Calculated properties

According to r²SCAN+rVV10, Mg2Si2As3P (C2) has a heat of formation of -0.43 eV per atom.
In experiments on Cu3NbSe4 (P-43m), the smallest direct gap is 2.45 eV (powder, optical absorption). At the r²SCAN+rVV10 level, sulvanite Cu3NbSe4 (P-43m) shows a calculated direct band gap of 1.95 eV.
In the lab, WSe2 (P63/mmc) shows a density of 9.2 g/cm³ (hexagonal, 298 K). At the optB86b-vdW level, 2H-WSe2 shows a density ρ of 9.18 g/cm³ and a formation energy ΔE_cp relative to the most competing phases of -553 meV/atom.
According to DFT (r2SCAN), the (010) surface of Sc3GeSe2 (Immm) has a surface energy σ of 0.67 J m-2.
At the r²SCAN+rVV10 level, Rb4Hf3S14 (C2/c) shows a G-modulus of 11 GPa and a Young's modulus E of 29 GPa.
When Co (Fm-3m) is measured, the formation enthalpy is 0.11 kcal/mol (face-centered cubic, 298 K, relative to hexagonal Co). According to r²SCAN+rVV10, Co (Fm-3m) has a heat of formation of 0.00 eV per atom.
According to DFT (r2SCAN), Al4CON2 (I-42m) has a cell volume per atom of 10.8 Å³/atom.
According to r²SCAN+rVV10, the (213) surface of Ag1 Cd1 Cu1 Se4 Sn1 (I-4) has a surface energy σ of 0.56 J m-2.
At the r²SCAN+rVV10 level, BeCdSn2As4 (I-42m) shows a calculated direct band gap of 0.33 eV.
When Pd5AlI2 (I4/mmm) is measured, the density is 8.405 g/cm³ (single crystal, X-ray density, X-ray diffraction). According to r²SCAN+rVV10, Pd5AlI2 (I4/mmm) has a density ρ of 8.33 g/cm³, a formation energy ΔE_cp relative to the most competing phases of 6 meV/atom, a cohesion energy of 4.04 eV per atom and a DOS at E_F of 0.33 per eV per atom.
According to DFT (r2SCAN), Ca1 O3 Sn2 (Pnma) has a bulk modulus B_0 of 26 GPa.
According to hybrid DFT (HSE06), ZrSn2Se4 (Pbam) has a calculated direct band gap of 1.05 eV.
According to r²SCAN+rVV10, As1 Se5 Tb5 (C2/m) (remark: 4f moments left out) has a net spin moment of 0.00 μB per atom.
At the DFT (r2SCAN) level, LaIr2 (Fd-3m) shows a net spin moment of 0.00 μB per atom.
According to r²SCAN+rVV10, Ag3 Cu3 P2 S8 (P1) has a bulk modulus B_0 of 76 GPa.
According to r²SCAN+rVV10, O5 Y2 Zr1 (Pnma) has a net spin moment of 0.00 μB per atom.
At the DFT (r2SCAN) level, As5 Y6 (C2/m) shows a heat of formation of -1.63 eV per atom.
At the Boltzmann equation in PET-MAD, on a structure that the potential relaxed and DFT didn't level, ordered AgAlTe0.5S1.5 (C2) (temperature: 300) shows an average κ_L at 300 K (MLIP, BTE) of 0.879 W m⁻¹ K⁻¹, a lattice thermal conductivity (LTC) along the highest-LTC direction, MLFF-based BTE, 300 K of 1.00 W m⁻¹ K⁻¹, a lattice contribution to the thermal conductivity at 300 K, minimized over direction (Boltzmann equation, ML interatomic potential) of 0.78 W m⁻¹ K⁻¹, a lattice thermal conductivity anisotropy ratio κ_max/κ_min at 300 K (BTE, machine-learned potential) of 1.28, an isotopically pure mean κ_L at 300 K (MLIP, BTE) of 0.88 W m⁻¹ K⁻¹ and a mean ratio of phonon linewidth to phonon frequency at 300 K from the Boltzmann equation with MLIP force constants of 4.20 %.
At the DFT (r2SCAN) level, alpha-La2W2O9 shows a phononic thermal conductivity κ_ph parallel to the crystallographic a axis at 300 K from the BTE at the r2SCAN level of 1.98 W m⁻¹ K⁻¹, a component of the lattice thermal conductivity tensor along b at 300 K (DFT-r2SCAN, BTE) of 1.51 W m⁻¹ K⁻¹, a κ_L along c at 300 K (r2SCAN-BTE) of 1.80 W m⁻¹ K⁻¹, a mean free path above which phonons carry half of the heat at 300 K (Boltzmann transport, r²SCAN) of 10.2 nm, a lattice contribution to the thermal conductivity at 300 K (directional average, single isotope per element, r2SCAN + BTE) of 1.80 W m⁻¹ K⁻¹ and a 4-phonon to total scattering rate ratio for heat-carrying modes (phonon BTE, r2SCAN, 300 K) of 8.0 %.
According to DFT (r2SCAN), Ge1 Ir1 O4 (Cmmm) has a G-modulus of 116 GPa and a Young's modulus E of 303 GPa.
According to DFT (r2SCAN), Ti2Tc3 (I4/mmm) has a v_F (rms) of 6.03 10⁵ m/s, an ω_p,a of 5.44 eV, an ω_p (E ∥ b) of 5.44 eV and a plasma frequency ω_p along c of 4.17 eV.
According to hybrid DFT (HSE06), Er2 Ge1 O5 (P2_1/c) (remark: 4f levels left out) has a calculated direct band gap of 5.62 eV and a calculated band-gap energy (incl. SOC) of 5.59 eV.
At the DFT (r2SCAN) level, the (112) surface of W7 Zr1 (P4/mmm) shows a work function of 4.65 eV.
According to r²SCAN+rVV10, B2 C6 Ca1 (Fmm2) has a bulk modulus B_0 of 141 GPa.
At the DFT (r2SCAN) level, the (011) surface of Cu1 O6 V2 (P-1) (remark: perhaps lowered by a distortion) shows a surface energy σ of 0.49 J m-2.
At the r²SCAN+rVV10 level, the (103) surface of chalcopyrite MgSiAs2 (I-42d) shows a surface energy σ of 0.97 J m-2.
At the DFT (r2SCAN) level, C2 Cu1 Th2 (I4/mmm) shows a phonon-limited resistivity at 300 K along the most conductive direction (r2SCAN) of 30.20 μΩ cm.
At the r²SCAN+rVV10 level, the (0001) surface of Ge1 I2 (R-3m) shows a surface energy σ of 0.11 J m-2.
According to r²SCAN, with independent particles, Ti5Ir (Cmmm) has an imaginary refractive index k of the film at 193 nm of 2.19 and a Re(ñ) of the film at 193 nm of 1.17.
According to DFT (r2SCAN), Sr3(BO3)P (P63/mmc) has a G-modulus of 41 GPa and a Young's modulus E of 101 GPa.
According to DFT (r2SCAN), Ag6 Sn1 Zn1 (Amm2) has a G-modulus of 21 GPa and a Young's modulus E of 59 GPa.
At the DFT (r2SCAN) level, chalcopyrite AuInS2 shows a cell volume per atom of 24.2 Å³/atom.